DFT results

formula & space group & case & method & remark & result & observed \\
\hline
WSSe & Pmma & 2D form, 4-layer & rev-vdW-DF2 & - & hole conductivity effective mass (directional harmonic mean) 0.793 m₀ & - \\
SnGe3S4Se4 & P222 & - & DFT-LDA & - & hole conductivity effective mass (directional harmonic mean) 6.830 m₀; mixing enthalpy with respect to Pccm SnSSe and Pccm GeSSe 4.440 meV per atom & - \\
Hg₂GeTe₄ & Fmm2 & - & DFT (PBEsol) & - & hole conductivity effective mass (directional harmonic mean) 0.091 m₀ & Hg2GeTe4 (I-4): hole mass 0.21 m_e (polycrystal, 323 K, density-of-states mass from Seebeck and Hall data) \\
Na₉Ag₃Sb₄O₁₆ & P2 & - & HISS & - & hole conductivity effective mass (directional harmonic mean) 1.920 m₀ & - \\
Cd3Hg2STe4 & R3m & - & EV93 & - & hole conductivity effective mass (directional harmonic mean) 0.111 m₀ & - \\
HfZrSi2O8 & I-4 & - & r2SCAN meta-GGA & - & hole conductivity effective mass (directional harmonic mean) 1.488 m₀ & - \\
ordered Mg₀.₅Hg₀.₅Te & Pmn2₁ & - & LMBJ & - & hole conductivity effective mass (directional harmonic mean) 0.488 m₀ & - \\
In4AlP3Sb2 & I-4m2 & - & DFT (PBEsol) & doubtful: the gap is so narrow that the bands may be inverted & hole conductivity effective mass (directional harmonic mean) 0.064 m₀ & - \\